First-principles data

crystal	symmetry	case	method	volume [Å³/atom]	experiment
rhombohedral ordered W<sub>0.75</sub>Mo<sub>0.25</sub>	No. 166	-	r2SCAN	15.9	-
cubic Cs<sub>2</sub>SnI<sub>6</sub>	No. 225	uniaxial strain ∥ [001]: +2%	PET-OMAD-S (machine-learned potential)	43.0	unstrained Cs2SnI6 (Fm-3m): volume 43.67 Å³/atom (293 K, diffraction)